DFT results

| Formula | Symmetry | System | Functional | Calculated bandgap energy [eV] | measured |
|---|---|---|---|---|---|
| titanium(IV) selenide | Fd-3m, cubic | - | PBEsol | 0.00 | TiSe2 (1T, normal state (1x1x1), P-3m1): band gap 0.07 eV (300 K, earlier equilibrium experiments) |
| Sr2MgS3 | P-3m1, trigonal | (10-10) surface plane, d_slab = 7.0 Å | HISS | 3.42 | - |
| WPt3Cu2 | P4/mmm, tetragonal | - | HSE06 | 0.00 | - |
| manganous bromide | P63mc, hexagonal | free-standing 2D crystal, 1-layer | HSE06 | 3.94 | MnBr2 (P-3m1): band gap 4.4 eV (film, 1 layer, 1.7 K, scanning tunnelling spectroscopy) |
| V5GaAl2 | I4/mmm, tetragonal | (100) surface plane, d_slab = 7.3 Å | r²SCAN+SOC | 0.00 | - |
| Rh2NiAl3 | P4/mmm, tetragonal | - | HISS | 0.00 | - |
| Ba2CaSnTe4 | P2/m, monoclinic | - | HSE06 | 2.11 | - |
| Au5Ag6Cu | Immm, orthorhombic | (001) surface plane, d_slab = 12.0 Å | vdW-DF2 | 0.00 | - |
| In3GaAs2Sb2 | Amm2, orthorhombic | - | WC | 0.00 | - |
| TaV5W6 | - | film, in (001) orientation,, ~13 Å thick ({110} of the parent cubic lattice), outermost V replaced by Ti | HSE06 | 0.00 | - |
| YScAs | P4/nmm, tetragonal | (001) surface plane, d_slab = 15.5 Å | PBEsol | 0.00 | - |
| Sr2RuH6 | Fm-3m, cubic | (111) surface plane, d_slab = 13.0 Å | PBEsol | 2.16 | - |
| SrAgIn | P-62m, hexagonal | (10-10) surface plane, d_slab = 6.7 Å | EV93 | 0.00 | - |
| Au5Cu4 | - | film, in (001) orientation,, thickness of about 7 Å, with substitution of the outermost Au by Li | HSE06 | 0.00 | - |
| Zr6InC | R-3, rhombohedral | - | r²SCAN+SOC | 0.00 | - |
| Cu3Sn | - | (001) film, about 10 Å thick | HSE06 | 0.00 | - |
| Ba2Sb2As3P | P1, triclinic | - | HSE06 | 0.00 | - |
| Sc2PtPd | - | (110) film, about 9 Å thick, with Ni for the outermost Pd | HSE06 | 0.00 | - |
| NbCu2 | I4/mmm, tetragonal | (100) surface plane, d_slab = 5.4 Å | PBEsol | 0.00 | - |
| BaCa3La2Nb2O12 | Pm | - | HSE06 | 4.71 | - |
| bismuth sulphide | R-3c, rhombohedral | (0001) surface plane, d_slab = 6.2 Å | vdW-DF3-opt2 | 1.16 | bulk Bi2S3 (Pnma): band gap 1.3 eV (direct) |
| KSr2BiO5 | Immm, orthorhombic | - | HSE06 | 2.96 | - |
| La2AgGa10 | C2/m, monoclinic | - | MS1 | 0.00 | - |
| Sr2Ga3 | Cmcm, orthorhombic | (001) surface plane, d_slab = 4.3 Å | LDA | 0.00 | - |